At the PET-MAD-S 1.6 (machine-learned potential) level, CdHg3Te4 in P-43m shows a Hill-averaged shear modulus G_H of 8.21 GPa, a Hill-averaged Young's modulus of 22.97 GPa, an elastic stiffness c11 of 42.88 GPa, an elastic stiffness c12 of 35.56 GPa, an elastic stiffness c44 of 13.97 GPa and a VRH Poisson's ratio of 0.399.
At the PET-OMat-S (machine-learned potential) level, CaGa2 in Fd-3m shows a Hill-averaged shear modulus G_H of 36.88 GPa, a Hill-averaged Young's modulus of 85.52 GPa, an elastic stiffness c11 of 89.67 GPa, an elastic stiffness c12 of 17.96 GPa, an elastic stiffness c44 of 37.57 GPa and a VRH Poisson's ratio of 0.160.
According to MACE-MPA-0 (machine-learned potential), GaBNP in P3m1, trigonal has a Hill-averaged shear modulus G_H of 59.76 GPa, a Hill-averaged Young's modulus of 150.3 GPa, an elastic stiffness c11 of 197.0 GPa, an elastic stiffness c12 of 68.67 GPa, an elastic stiffness c13 of 42.70 GPa and an elastic stiffness c33 of 229.5 GPa.
At the MACE-MPA-0 (machine-learned potential) level, GaSc₅N₆ in P3̄m1, trigonal shows a Hill-averaged shear modulus G_H of 136.9 GPa, a Hill-averaged Young's modulus of 334.1 GPa, an elastic stiffness c11 of 406.1 GPa, an elastic stiffness c12 of 109.0 GPa, an elastic stiffness c13 of 84.39 GPa and an elastic stiffness c33 of 422.3 GPa.
At the PET-OMat-S+D3(BJ) (machine-learned potential) level, VCoSi in F4̄3m, cubic shows a Hill-averaged shear modulus G_H of 97.77 GPa, a Hill-averaged Young's modulus of 250.8 GPa, an elastic stiffness c11 of 321.2 GPa, an elastic stiffness c12 of 127.9 GPa and an elastic stiffness c44 of 98.53 GPa.
According to DFT-PBEsol, cubic perovskite AgMgF₃ in Pm3̄m, cubic (on the lattice of NaMgF3) has a Hill-averaged shear modulus G_H of 39.98 GPa, a Hill-averaged Young's modulus of 104.6 GPa, an elastic stiffness c11 of 163.5 GPa, an elastic stiffness c12 of 54.45 GPa and an elastic stiffness c44 of 32.42 GPa.
According to MACE-MPA-0 (machine-learned potential), BaNbO₂S in P4/mmm, tetragonal has a Hill-averaged shear modulus G_H of 54.41 GPa, a Hill-averaged Young's modulus of 141.0 GPa, an elastic stiffness c11 of 219.4 GPa, an elastic stiffness c12 of 120.9 GPa, an elastic stiffness c13 of 42.33 GPa and an elastic stiffness c33 of 201.1 GPa.
At the PET-OMAD-S+D3(BJ) (machine-learned potential) level, BiSbS₃ in R3m, rhombohedral shows a Hill-averaged shear modulus G_H of 23.38 GPa, a Hill-averaged Young's modulus of 59.93 GPa, an elastic stiffness c11 of 86.90 GPa, an elastic stiffness c12 of 30.13 GPa, an elastic stiffness c13 of 32.33 GPa and an elastic stiffness c33 of 56.14 GPa.
According to MACE-MPA-0 (machine-learned potential), NbNO₅ in P4/nmm, tetragonal has a Hill-averaged shear modulus G_H of 50.21 GPa, a Hill-averaged Young's modulus of 132.3 GPa, an elastic stiffness c11 of 293.4 GPa, an elastic stiffness c12 of 126.2 GPa, an elastic stiffness c13 of 48.40 GPa and an elastic stiffness c33 of 150.2 GPa.
According to EAM (force field), face-centered cubic Ti has a Hill-averaged shear modulus G_H of 34.02 GPa, a Hill-averaged Young's modulus of 91.51 GPa, an elastic stiffness c11 of 119.9 GPa, an elastic stiffness c12 of 87.80 GPa and an elastic stiffness c44 of 55.97 GPa. Experiment gives Ti (P63/mmc) a shear modulus of 43.4 GPa (single crystal, Hill average of measured single-crystal constants). Experiment gives Ti (hcp, P63/mmc) a Young's modulus of 110 GPa.
At the PET-OMat-S (machine-learned potential) level, CrTi6C4Zr in P-6m2 shows a Hill-averaged shear modulus G_H of 44.51 GPa, a Hill-averaged Young's modulus of 121.7 GPa, an elastic stiffness c11 of 247.4 GPa, an elastic stiffness c12 of 172.2 GPa, an elastic stiffness c13 of 85.91 GPa and an elastic stiffness c33 of 219.6 GPa.
According to SevenNet-0 (machine-learned potential), MgGa5P4 in R3m has a Hill-averaged shear modulus G_H of 10.72 GPa, a Hill-averaged Young's modulus of 30.22 GPa, an elastic stiffness c11 of 85.14 GPa, an elastic stiffness c12 of 39.27 GPa, an elastic stiffness c13 of 37.48 GPa and an elastic stiffness c33 of 104.3 GPa.
At the DFT-PBE level, diamond-cubic Ge shows a Hill-averaged shear modulus G_H of 44.21 GPa, a Hill-averaged Young's modulus of 106.5 GPa, an elastic stiffness c11 of 104.5 GPa, an elastic stiffness c12 of 37.85 GPa, an elastic stiffness c44 of 53.40 GPa and a VRH Poisson's ratio of 0.205. When it is measured, the shear modulus is 52 GPa (300 K, sqrt(C44(C11-C12)/2) from single-crystal constants), the Young's modulus is 131.6 GPa (isotropic aggregate from single-crystal elastic constants), the C11 is 129 GPa (single crystal, 300 K), the C12 is 49.23 GPa, the C44 is 68 GPa (cubic) and the Poisson's ratio is 0.28.
At the rev-vdW-DF2 level, α-BeCl₂ shows a Hill-averaged shear modulus G_H of 8.04 GPa, a Hill-averaged Young's modulus of 20.07 GPa and a VRH Poisson's ratio of 0.247.
According to PET-OMat-S (machine-learned potential), K₃BaSe₂Br in P4/mmm, tetragonal has a Hill-averaged shear modulus G_H of 8.60 GPa, a Hill-averaged Young's modulus of 22.60 GPa, an elastic stiffness c11 of 43.96 GPa, an elastic stiffness c12 of 9.62 GPa, an elastic stiffness c13 of 6.22 GPa and an elastic stiffness c33 of 50.10 GPa.
According to DFT-PBE, ordered In₀.₅Ga₀.₅N in P3m1, trigonal has a Hill-averaged shear modulus G_H of 69.45 GPa, a Hill-averaged Young's modulus of 178.6 GPa, an elastic stiffness c11 of 231.5 GPa, an elastic stiffness c12 of 93.05 GPa and an elastic stiffness c13 of 79.39 GPa.
According to PET-OMat-S (machine-learned potential), ThPd4Al8 in I4/mmm (on the lattice of ThCu4Al8) has a Hill-averaged shear modulus G_H of 78.42 GPa, a Hill-averaged Young's modulus of 201.9 GPa, an elastic stiffness c11 of 274.2 GPa, an elastic stiffness c12 of 96.05 GPa, an elastic stiffness c13 of 88.56 GPa and an elastic stiffness c33 of 332.3 GPa.
According to PET-OMAD-S (machine-learned potential), Sr₂BN₂I in R3̄m, rhombohedral has a Hill-averaged shear modulus G_H of 11.81 GPa, a Hill-averaged Young's modulus of 32.49 GPa, an elastic stiffness c11 of 76.92 GPa, an elastic stiffness c12 of 33.24 GPa, an elastic stiffness c13 of 25.43 GPa and an elastic stiffness c33 of 69.59 GPa.
According to SevenNet-l3i5 (machine-learned potential), Hf₄CrCN₄ in R3m, rhombohedral has a Hill-averaged shear modulus G_H of 71.21 GPa, a Hill-averaged Young's modulus of 193.8 GPa, an elastic stiffness c11 of 368.5 GPa, an elastic stiffness c12 of 215.0 GPa, an elastic stiffness c13 of 170.2 GPa and an elastic stiffness c33 of 283.4 GPa.
At the r²SCAN+D4 level, ordered GaP₀.₇₅As₀.₂₅ in Amm2, orthorhombic shows a Hill-averaged shear modulus G_H of 55.82 GPa, a Hill-averaged Young's modulus of 137.8 GPa, a VRH Poisson's ratio of 0.234, a Vickers hardness (empirical model) of 8.429 GPa and a polycrystalline longitudinal elastic wave velocity v_l of 5.977 km s⁻¹.
At the DFT-PBEsol level, Be in P6₃/mmc, hexagonal shows a Hill-averaged shear modulus G_H of 158.4 GPa, a Hill-averaged Young's modulus of 333.6 GPa, an elastic stiffness c11 of 317.8 GPa, an elastic stiffness c12 of 31.41 GPa, an elastic stiffness c13 of 10.43 GPa and an elastic stiffness c33 of 380.2 GPa. When Be (P63/mmc) is measured, the shear modulus is 150 GPa (polycrystal), the Young's modulus is 287 GPa (hcp), the C11 is 292.3 GPa (hcp, single crystal, 298 K), the C12 is 26.7 GPa (hcp, single crystal), the C13 is 14 GPa (hcp, single crystal) and the C33 is 340.4 GPa (hexagonal, single crystal, 225 K).
According to SevenNet-l3i5 (machine-learned potential), Ta2WCo9 in P-3m1 has a Hill-averaged shear modulus G_H of 104.2 GPa, a Hill-averaged Young's modulus of 276.9 GPa, an elastic stiffness c11 of 424.8 GPa, an elastic stiffness c12 of 201.1 GPa, an elastic stiffness c13 of 185.0 GPa and an elastic stiffness c33 of 438.1 GPa.
At the MACE-MPA-0+D3(BJ) (machine-learned potential) level, KLaTi₂O₆ in Amm2, orthorhombic (remark: doubtful: the cell is unstable against strain in DFT) shows a Hill-averaged shear modulus G_H of 104.5 GPa, a Hill-averaged Young's modulus of 264.6 GPa, a VRH Poisson's ratio of 0.266, a polycrystalline longitudinal elastic wave velocity v_l of 7.998 km s⁻¹, a transverse elastic wave velocity in the polycrystal of 4.513 km s⁻¹ and a Debye temperature from elastic constants of 653.4 K.
According to PET-OMAD-S (machine-learned potential), PbWSe₄ in I4₁/a, tetragonal has a Hill-averaged shear modulus G_H of 9.63 GPa, a Hill-averaged Young's modulus of 26.58 GPa, an elastic stiffness c11 of 57.36 GPa, an elastic stiffness c12 of 32.66 GPa, an elastic stiffness c13 of 29.51 GPa and an elastic stiffness c33 of 41.05 GPa.